Computed values

With rev-vdW-DF2, we obtain for a two-dimensional structure of FeCoSeTe [Pmm2] (2 layers) (remark: doubtful) a calculated band gap of 0.00 eV. Calculations on the In2GaAs2Sb(100) surface [Imm2] (8.8 Å film) with HSE06 yield a calculated band gap of 1.50 eV. With r2SCAN, we obtain for the Ga4P2AsSb(11-20) surface [R3m] (6.1 Å film) a calculated band gap of 0.47 eV. Calculations on the HfTiSi2(100) surface [Pmn2_1] (7.4 Å film) with PW91 yield a calculated band gap of 0.00 eV. When bulk SiO2 (P42/mnm) is measured, the optical gap is 8.75 eV (single crystal, 290 K, optical absorption threshold). With HSEsol, we obtain for the rutile-type SiO2(100) surface (8.4 Å film) a calculated band gap of 6.61 eV. Calculations on the BeZn2SSe2(11-20) surface [P3m1] (3.8 Å film) with PBEsol+D3(BJ) yield a calculated band gap of 3.11 eV. With r²SCAN+rVV10, we obtain for a two-dimensional structure of CaSiTe3 [R3m] (1 layer) a calculated band gap of 0.00 eV. As measured, BN (R3m) has an optical gap of 5.95 eV (3-layer polytype, 8 K, micro-photoluminescence). With HSE06@PBE, we obtain for rhombohedral BN a calculated band gap of 5.40 eV.